DFT results

Calculations on CsGeI₃ (P2₁/m, No. 11) (same cell size and shape as RbGeI₃) with SCAN yield a calculated bandgap of 2.55 eV. In experiments on unstrained CsGeI3 (R3m), the band gap is 1.63 eV.

With MACE-MPA-0 (machine-learned potential), we obtain for Cu₄In₃GaO₈ (P2/m, No. 10) a compression modulus of 119 GPa.

With r2SCAN+SOC, we obtain for Zn₂SbI (P6̄m2, No. 187) (same cell size and shape as Zn₂AsI) a density of states at the Fermi level of 0.284 states/eV per atom and a mean carrier speed at the Fermi energy of 7.823 10⁵ m/s.

With PBEsol, we obtain for GdBi (Fm-3m) (+1.6% biaxial strain in the (111) plane) a unit cell dimension a of 6.325 Å, a mass per unit volume of 9.620 g/cc, an avg. NN distance r_NN of 3.163 Å, a smallest first-neighbour distance of bismuth of 3.163 Å, a maximum first-shell Bi–neighbour separation r_max of 3.163 Å and a lattice strain perpendicular to the (111) planes of -1.742 %. Experiment gives unstrained GdBi (Fm-3m) a = 6.295 Å.

Calculations on CrMnSbO6 (P42nm) with PBE+U yield a largest single-site spin moment (m_max) of 3.060 Bohr magnetons.

With GFN1-xTB (tight binding), we obtain for GeSi2N4 (P21/m) (-1% biaxial strain in the (001) plane) a volume per atom of 11.7 Å³ per atom.

With PBE, we obtain for LaCo₂C₂ (I4/mmm, No. 139) a calculated bandgap of 0.00 eV.

Calculations on Y₄Fe₁₆B₃C (P6̄m2, No. 187) with PBE yield a unit cell dimension a of 5.065 Å and a cell length c of 13.92 Å.

With PBE, we obtain for WRuO₄ (Cmmm, No. 65) (pressure: 8 GPa) a near-Fermi-level density of states (DOS, window half-width ≈ 0.2 eV) of 0.445 states/eV per atom.

With PBEsol, we obtain for RuNiSi₄ (R3̄m, No. 166) (pressure: 9 GPa) a unit cell dimension a of 3.792 Å, a cell length c of 19.14 Å, a mass per unit volume of 5.686 g/cc, an avg. NN distance r_NN of 2.311 Å, a smallest first-neighbour distance of ruthenium of 2.370 Å and a maximum first-shell Ru–neighbour separation r_max of 2.415 Å.

Calculations on NiCoO₂ (R3̄m, No. 166) (+2.25% biaxial strain in (0001), no Poisson relaxation) with PBEsol yield an avg. NN distance r_NN of 1.836 Å, a smallest first-neighbour distance of cobalt of 1.906 Å and a maximum first-shell Co–neighbour separation r_max of 1.906 Å.

Calculations on Al3BiAs2O12 (C2) with PBE yield an electron effective mass of 1.31 m_e.

With PBE, we obtain for Ge₅Sn (I4̄m2, No. 119) a volume per atom of 26.0 Å³ per atom.

With PBE0@PBE, we obtain for ZnP₄ (P4₁2₁2, No. 92) (+1.2% axial strain in the [100] direction) a calculated minimum direct band gap of 1.998 eV.

Calculations on GaBP₂ (R3m, No. 160) with PBEsol yield a calculated minimum direct band gap of 1.149 eV.

With PBEsol, we obtain for Mg5ZnO6 (Cmmm) (+0.5% biaxial strain in the (001) plane) a volume per atom of 9.5 Å³ per atom.

With GFN1-xTB (tight binding), we obtain for GaB4P5 (Imm2) (at 0.5 GPa) a volume per atom of 13.8 Å³ per atom.

Calculations on ordered ReSe₁.₅Te₀.₅ (P3m1, No. 156) (same cell size and shape as W₂Se₃Te) with r²SCAN yield a near-Fermi-level density of states (DOS, window half-width ≈ 0.2 eV) of 0.623 states/eV per atom, a spin polarisation near the Fermi level of 36.16 % and a largest single-site spin moment (m_max) of 0.717 Bohr magnetons.

Calculations on YAgTe2 (P-421m) with PBE yield a calculated minimum direct band gap of 0.908 eV.

With PBEsol, we obtain for CdCrSe2 (R3m) (+1% uniaxial strain along [11-20]) a near-Fermi-level density of states (DOS, window half-width ≈ 0.2 eV) of 0.533 states/eV per atom, a mean carrier speed at the Fermi energy of 2.944 10⁵ m/s, a spin polarisation near the Fermi level of 100 %, a largest single-site spin moment (m_max) of 3.581 Bohr magnetons, a strain energy per atom of 0.217 meV per atom and a uniaxial stress (+ tensile, − compressive) of 0.264 GPa.

With PBEsol, we obtain for Al₂NP (R3m, No. 160) a heat of formation of -0.67 eV per atom.

Calculations on bct In with PET-MAD-S 1.6 (machine-learned potential) yield a volume per atom of 26.0 Å³ per atom. When it is measured, the volume is 25.49 Å³/atom (diffraction).

With PBEsol, we obtain for a sheet of As (+1% uniaxial strain in its plane, at right angles to a shortest lattice vector) (remark: doubtful: the gap is so narrow that the bands may be inverted) an electron effective mass of 0.40 m_e.

With PBE, we obtain for Y₂TaNbO₈ (C2, No. 5) (ε_biax = +2% in the (001) plane) (remark: doubtful) an electron effective mass of 3.29 m_e.

Calculations on In₂HfTaSi₂ (P3̄m1, No. 164) with PBE yield a near-Fermi-level density of states (DOS, window half-width ≈ 0.2 eV) of 0.482 states/eV per atom.

With HSE06, we obtain for CoNiF₄ (Cmmm, No. 65) a largest single-site spin moment (m_max) of 2.779 Bohr magnetons.

With PET-OMat-S (machine-learned potential), we obtain for YNbO₄ (Cmmm, No. 65) a lowest zone-center optical phonon frequency (negative if imaginary) of -216.7 1/cm.

Calculations on TaSn2S4Se2 (P-3m1) with optB88-vdW yield a near-Fermi-level density of states (DOS, window half-width ≈ 0.2 eV) of 0.258 states/eV per atom.

With PBE, we obtain for Sn5Si9 (R3m) a heat of formation of 0.18 eV per atom.

With PBE, we obtain for ordered Hf₀.₅Zr₀.₅S₂ (Pmmn, No. 59) a calculated minimum direct band gap of 0.823 eV.

Calculations on rock-salt TiN with PBE yield a volume per atom of 9.6 Å³ per atom. As measured, it has a volume of 9.49 Å³/atom (diffraction).

With PBE, we obtain for Cs₂FI (R3̄m, No. 166) a G_H of 4.27 GPa, a Young's modulus E in the Hill approximation of 11.46 GPa, an elastic modulus C11 of 15.03 GPa, an elastic modulus C12 of 11.01 GPa and an elastic modulus C13 of 9.08 GPa.